Calculations on Ge₄PbSe₃Te₂ (R3m, no. 160) ((0001) in-plane biaxial strain of -1.2%) with PBEsol yield a volume of 24.5 Å³/atom.
Calculations on N₂OTi₂ (Cmc2₁, no. 36) with MACE-MPA-0 (machine-learned potential) yield a volume of 16.9 Å³/atom.
Calculations on KLaO₆Ti₂ (Amm2, no. 38) (at 2 GPa) with LDA (remark: doubtful) yield a volume of 11.4 Å³/atom.
Calculations on ordered Pd₂Ge₀.₅Si₀.₅ (P-6m2, no. 187) with PET-OMat-S (machine-learned potential) yield a volume of 14.9 Å³/atom.
Calculations on ordered Sn₁.₅Ge₁.₅N₄ (C2, no. 5) (ε_[100] = +0.5%, uniaxial) with PBE yield a volume of 13.4 Å³/atom.
Calculations on GaNi₃SbZn₃ (Amm2, no. 38) (at 8 GPa) with LDA yield a volume of 12.5 Å³/atom.
With r2SCAN+rVV10, we obtain for Al2PAs (P-4m2) a volume of 21.5 Å³/atom.
Calculations on BiFeLa₂O₆ (R-3, no. 148) (ε_[1-100] = +1.6%, uniaxial) with MACE-MPA-0 (machine-learned potential) yield a volume of 14.9 Å³/atom.
With MACE-MPA-0 (machine-learned potential), we obtain for CoNi₃ (Cmmm, no. 65) a volume of 10.9 Å³/atom.
With LDA, we obtain for wurtzite aluminum nitride (P6₃mc, no. 186) a volume of 10.2 Å³/atom. In experiments on it, the volume is 10.43 Å³/atom (diffraction).
With GFN1-xTB (tight binding), we obtain for tungsten trisulfide (P4/nmm, no. 129) (at 1 GPa) (remark: doubtful: it relaxed to a cell whose proportions differ from the given one's by over 8%) a volume of 26.2 Å³/atom.
Calculations on ordered Sn₀.₅Ge₀.₂₅Si₀.₂₅ (Pmm2, no. 25) ((001) in-plane biaxial strain of +1%) with GFN1-xTB (tight binding) yield a volume of 27.8 Å³/atom.
With SCAN, we obtain for rocksalt scandium monosulfide a volume of 17.7 Å³/atom. In experiments on it, the volume is 17.23 Å³/atom (diffraction).
With PBE, we obtain for CdHgO2 (P4/mmm) (+0.8% biaxial strain in the (001) plane) a volume of 14.3 Å³/atom. Experimentally, unstrained CdHgO2 (C2/m) has a volume of 15.04 Å³/atom (diffraction).
With PET-OMat-S (machine-learned potential), we obtain for TaGe2 (P6222) (+1.5% uniaxial strain along [0001]) a volume of 16.5 Å³/atom. Experiment gives unstrained TaGe2 (P6222) a volume of 15.79 Å³/atom (diffraction).
Calculations on NiZn₄ (Im-3m, no. 229) with PET-OMat-S (machine-learned potential) yield a volume of 17.0 Å³/atom.
Calculations on Ag₅CuSn₂ (Pm, no. 6) ((001) in-plane biaxial strain of +2.4%) with PET-MAD-S 1.6 (machine-learned potential) yield a volume of 18.4 Å³/atom.
Calculations on Cd₂Mn₂Nb₂O₉ (P-3c1, no. 165) with PBE+U yield a volume of 12.9 Å³/atom.
With SevenNet-0 (machine-learned potential), we obtain for Ge₂Si₂VW (P4/mmm, no. 123) ((001) in-plane biaxial strain of -2%) a volume of 13.7 Å³/atom.
With PW91, we obtain for PtAg2 (Fm-3m) a volume of 20.6 Å³/atom.
Calculations on AgLiO (P63/mmc) with PBE yield a volume of 11.7 Å³/atom.
Calculations on CuPt-type GaAs₀.₅Sb₀.₅ (ε_[0001] = +1.5%, uniaxial) with r²SCAN yield a volume of 26.1 Å³/atom.
With r²SCAN, we obtain for O₆Si₂Sn (C2, no. 5) (at 1.5 GPa) a volume of 13.5 Å³/atom.
Calculations on Cu₂NbTi (P4mm, no. 99) with r²SCAN yield a volume of 14.6 Å³/atom.